Simulation summary

At the anisotropic Eliashberg theory in r2SCAN level, In₁₁S₁₆ (No. 166) shows a superconducting temperature by anisotropic Eliashberg theory in r2SCAN of 0.0 K. According to anisotropic Eliashberg theory in r2SCAN, Be₉Co₂B (No. 160) has a superconducting temperature by anisotropic Eliashberg theory in r2SCAN of 0.0 K. According to anisotropic Eliashberg theory in r2SCAN, NbScC₂ (No. 166) has a superconducting temperature by anisotropic Eliashberg theory in r2SCAN of 0.0 K. At the anisotropic Eliashberg theory in r2SCAN level, B₄CN₂ (No. 74) shows a superconducting temperature by anisotropic Eliashberg theory in r2SCAN of 1.4 K. At the anisotropic Eliashberg theory in r2SCAN level, Pd₃Se₄ (No. 12) shows a superconducting temperature by anisotropic Eliashberg theory in r2SCAN of 0.7 K. According to anisotropic Eliashberg theory in r2SCAN, AlB₂ (No. 191) has a superconducting temperature by anisotropic Eliashberg theory in r2SCAN of 4.2 K. At the anisotropic Eliashberg theory in r2SCAN level, Tb2InGe2 (P4/mbm) shows a superconducting temperature by anisotropic Eliashberg theory in r2SCAN of 2.0 K. According to anisotropic Eliashberg theory in r2SCAN, Mg₁₂La (No. 139) has a superconducting temperature by anisotropic Eliashberg theory in r2SCAN of 0.0 K. At the anisotropic Eliashberg theory in r2SCAN level, Mo₄Zr₄GeSiC₆ (No. 187) shows a superconducting temperature by anisotropic Eliashberg theory in r2SCAN of 23.6 K. In experiments on WRe (tetragonal, P42/mnm), the superconducting temperature is 5.2 K. At the anisotropic Eliashberg theory in r2SCAN level, WRe (P42/mmc) shows a superconducting temperature by anisotropic Eliashberg theory in r2SCAN of 15.5 K. According to anisotropic Eliashberg theory in r2SCAN, AgMg₂B₃ (No. 164) has a superconducting temperature by anisotropic Eliashberg theory in r2SCAN of 39.8 K. At the anisotropic Eliashberg theory in r2SCAN level, Sn₂MoNb₄Ti (No. 6) shows a superconducting temperature by anisotropic Eliashberg theory in r2SCAN of 12.9 K. At the anisotropic Eliashberg theory in r2SCAN level, Al₅Pt₃Ge (No. 156) shows a superconducting temperature by anisotropic Eliashberg theory in r2SCAN of 0.6 K. At the anisotropic Eliashberg theory in r2SCAN level, ThNd₉ (No. 83) shows a superconducting temperature by anisotropic Eliashberg theory in r2SCAN of 5.8 K. Experiment gives PdBi2 (I4/mmm) a superconducting temperature of 5.4 K (by resistivity and magnetisation, on a single crystal). According to anisotropic Eliashberg theory in r2SCAN, PdBi2 (I4/mmm) has a superconducting temperature by anisotropic Eliashberg theory in r2SCAN of 4.6 K. According to anisotropic Eliashberg theory in r2SCAN, PbPt (No. 194) has a superconducting temperature by anisotropic Eliashberg theory in r2SCAN of 2.9 K. At the anisotropic Eliashberg theory in r2SCAN level, TaBS (No. 164) shows a superconducting temperature by anisotropic Eliashberg theory in r2SCAN of 0.0 K. According to anisotropic Eliashberg theory in r2SCAN, Zr₂CO (No. 141) has a superconducting temperature by anisotropic Eliashberg theory in r2SCAN of 7.4 K. At the anisotropic Eliashberg theory in r2SCAN level, W₂ScC₃ (No. 187) shows a superconducting temperature by anisotropic Eliashberg theory in r2SCAN of 9.5 K. According to anisotropic Eliashberg theory in r2SCAN, Ga₅PtEr (No. 123) has a superconducting temperature by anisotropic Eliashberg theory in r2SCAN of 1.9 K. According to anisotropic Eliashberg theory in r2SCAN, V6SiAs (F4132) has a superconducting temperature by anisotropic Eliashberg theory in r2SCAN of 16.3 K. According to anisotropic Eliashberg theory in r2SCAN, Sr2Pt2Ag (Immm) has a superconducting temperature by anisotropic Eliashberg theory in r2SCAN of 0.0 K. At the anisotropic Eliashberg theory in r2SCAN level, MoNb₂Ge₂ (No. 127) shows a superconducting temperature by anisotropic Eliashberg theory in r2SCAN of 5.2 K. According to anisotropic Eliashberg theory in r2SCAN, V₃Ta₂Ge (No. 63) has a superconducting temperature by anisotropic Eliashberg theory in r2SCAN of 6.9 K.